Simulation summary

monoclinic intermetallic Cu<sub>2</sub>Ni<sub>5</sub> (C2/m, No. 12) was studied in BEEF-vdW (remark: doubtful: it includes the strain energy of another functional's geometry), where its energy of formation equals 0.0 eV per atom.

orthorhombic iridium sulfide Ir<sub>2</sub>S<sub>3</sub> (Pbcn, No. 60) was studied in vdW-DF2 (remark: doubtful: it includes the strain energy of another functional's geometry), where its energy of formation equals -0.4 eV per atom. In experiments on it, the formation enthalpy is -240 kJ/mol (298 K, thermochemical tables).

Within PET-OMat-S (machine-learned potential), hexagonal intermetallic HfNiAl (P-62m, No. 189) is found to have an energy of formation of -0.6 eV per atom.

CoNi4Cu3 (P3m1) was studied in HSE06 (remark: doubtful: it includes the strain energy of another functional's geometry), where its energy of formation equals 0.0 eV per atom.

cubic intermetallic V<sub>4</sub>CoOs<sub>3</sub> (Im-3m, No. 229) was studied in PBEsol, where its energy of formation equals -0.2 eV per atom.

Within LDA, monoclinic Ag<sub>4</sub>CdGe<sub>2</sub>S<sub>7</sub> (Cc, No. 9) (remark: doubtful: it includes the strain energy of another functional's geometry) is found to have an energy of formation of -0.4 eV per atom.

tetragonal intermetallic Ti<sub>2</sub>TaIr (P4/mmm, No. 123) was studied in LDA (remark: doubtful: it includes the strain energy of another functional's geometry), where its energy of formation equals -0.5 eV per atom.

Mg2Pd3Sn (P-3m1) was studied in PET-MAD-S 1.6 (machine-learned potential), where its energy of formation equals -0.7 eV per atom.

Within MACE-MPA-0 (machine-learned potential), monoclinic Y<sub>2</sub>Mo<sub>2</sub>Ge<sub>2</sub>C (C2/m, No. 12) is found to have an energy of formation of -0.6 eV per atom.

Within r2SCAN+D3(BJ), a sheet of monoclinic Sb<sub>6</sub>Se<sub>4</sub>Te<sub>5</sub> (C2/m, No. 12) (layer count 1) is found to have an energy of formation of -0.1 eV per atom.

Within PBEsol, monoclinic cadmium manganese niobium oxide Cd<sub>2</sub>MnNbO<sub>6</sub> (C2, No. 5) (remark: not the ground state) is found to have an energy of formation of -1.8 eV per atom.

tetragonal CrGeO<sub>4</sub> (I4<sub>1</sub>md, No. 109) was studied in r²SCAN, where its energy of formation equals -2.0 eV per atom.

orthorhombic lithium oxide LiO<sub>2</sub> (Pbca, No. 61) was studied in HSE06, where its energy of formation equals -0.8 eV per atom.

Within PBEsol, enargite-type Cu<sub>3</sub>SbS<sub>4</sub> is found to have an energy of formation of -0.3 eV per atom. Experiment gives Cu3SbS4 (I-42m) a formation enthalpy of -248 kJ/mol (powder, 298 K, EMF).

tetragonal scandium indium gallium nitride Sc<sub>4</sub>InGa<sub>2</sub>N<sub>7</sub> (I4mm, No. 107) was studied in rev-vdW-DF2 (remark: doubtful: it includes the strain energy of another functional's geometry), where its energy of formation equals -1.2 eV per atom.

MgSn4Se5 (C2/m) was studied in PBEsol, where its energy of formation equals -0.6 eV per atom.